First-principles data

Task: estimate the GGA-PBE result for NbFeLiO4 (Imma, no. 74) (under +4.5% shear between [100] and [010]).
Answer: largest spin moment on one atom 3.613 μB, energy relative to the unstrained cell 2.064 meV/atom and shear stress 1.276 GPa

Task: estimate the Stillinger-Weber (force field) result for a sheet of WS2 (+3% uniaxial strain along a shortest lattice vector).
Answer: energy relative to the unstrained cell 9.312 meV/atom and uniaxial stress, positive in tension 3.452 N/m

Task: estimate the HSE result for titanium dioxide (Fd-3m, no. 227) (-2.4% uniaxial strain parallel to [001]).
Answer: calculated band gap 4.73 eV
Measurements on unstrained TiO2 (phase not stated) find a band gap of 3.05 eV (at T above 800 K).

Q: What does GGA-PBE give for Zn3Mg4O7 (Imm2, no. 44) (+3% equibiaxial strain in (010), other strain components zero) (remark: doubtful)?
A: The hole mass (harmonic mean over directions) is 2.295 m_e.

Q: What does HSE06@PBE give for wurtzite aluminum arsenide (P63mc, no. 186)?
A: The calculated smallest direct gap is 2.499 eV.
Measurements on AlAs (cubic, F-43m) find a smallest direct gap of 2.95 eV.

Q: What does rev-vdW-DF2 give for CrMoO6 (Amm2, no. 38)?
A: The electron effective mass is 0.88 electron masses.

Q: What does GGA-PBE give for PdPtGeSi (Pmn21, no. 31) (remark: doubtful: it includes the strain energy of another functional's geometry)?
A: The energy relative to the Pm order is -1.478 meV/atom.

Task: estimate the PET-OMAD-S (machine-learned potential) result for ordered Nb0.5Ta0.5C (R3m, no. 160).
Answer: bulk modulus 219 GPa

Q: What does GGA-PBE give for a sheet of ZrTiNTe2 (ε_biax = +0.75% in plane)?
A: The calculated band gap is 0.00 eV.

Q: What does GGA-PBEsol give for InKH2O2 (Pm, no. 6)?
A: The volume is 12.5 Å³ per atom.

Q: What does DFT-LDA give for karrooite (magnesium dititanate) (Cmcm, no. 63) (under +4.5% shear between [010] and [001])?
A: The calculated band gap is 2.75 eV.
When unstrained MgTi2O5 (pseudobrookite, Cmcm) is measured, the band gap is 3.4 eV.

Q: What does GGA-PBEsol give for TiPtSi4 (F222) (at 20 GPa)?
A: The calculated band gap is 0.00 eV.

Task: estimate the GGA-PBEsol result for a sheet of ZrSSe (ε_biax = +2% in plane).
Answer: mean distance to the nearest neighbour 2.605 Å, height between the outermost atoms 2.955 Å, shortest distance from Se to its first shell of neighbours 2.699 Å and longest distance from Se to its first shell of neighbours 2.699 Å

Task: estimate the GLLB-SC result for rock-salt MgS (Fm-3m) (+2% biaxial strain in the (001) plane).
Answer: calculated smallest direct gap 6.046 eV

Task: estimate the revPBE result for OsCaBa2O6 (Fm-3m, no. 225) (+0.75% equibiaxial strain in (111)).
Answer: volume 15.6 Å³ per atom
In experiments on unstrained OsCaBa2O6 (Fm-3m), the volume is 14.60 Å³/atom (diffraction).

Task: estimate the r²SCAN result for ordered Hf1.5Zr0.5N (Amm2, no. 38) (at 20 GPa).
Answer: volume 14.2 Å³ per atom

Task: estimate the HSE06@PBE result for Al2SiO5 (C2/c, no. 15).
Answer: calculated smallest direct gap 7.791 eV
Experiment gives Al2SiO5 (Pnma) a band gap of 9.1 eV (single crystal, XPS valence edge plus core-level electron energy loss onset).

Task: estimate the HSE06@PBE result for a sheet of tin selenide (constrained to the GeSe lattice).
Answer: ionization energy 4.36 eV

Task: estimate the GGA-PBEsol result for GaAl5N6 (R3).
Answer: density 3.764 g/cm³, mean distance to the nearest neighbour 1.895 Å, lattice constant a 5.410 Å, lattice constant c 15.07 Å and mean distance from the Ga site to its 4 nearest neighbours 1.945 Å

Task: estimate the GGA-PBE result for CoSc2LuSi3 (C2/m, no. 12).
Answer: magnetic moment 0.00 μB per atom

Q: What does GGA-PBEsol give for SnZrBa2O6 (P4/mmm, no. 123) (-1% uniaxial strain parallel to [001])?
A: The volume is 14.3 Å³ per atom.

Q: What does GGA-PBEsol give for NbMnAs2 (P-3m1, no. 164) (+1% equibiaxial strain in (0001))?
A: The lattice constant a is 3.447 Å, the lattice constant c is 6.199 Å, the density is 7.749 g/cm³, the mean distance to the nearest neighbour is 2.478 Å, the shortest distance from Mn to its first shell of neighbours is 2.431 Å and the longest distance from Mn to its first shell of neighbours is 2.431 Å.

Task: estimate the GGA-PBE result for HgCdSSe (P3m1, no. 156).
Answer: lattice constant a 4.314 Å, lattice constant c 7.033 Å, density 6.214 g/cm³ and mean distance to the nearest neighbour 2.604 Å

Q: What does GGA-PBE give for ordered Sn0.5Si0.5O2 (F-43m, no. 216) (constrained to the TiSiO4 lattice)?
A: The calculated band gap is 3.97 eV.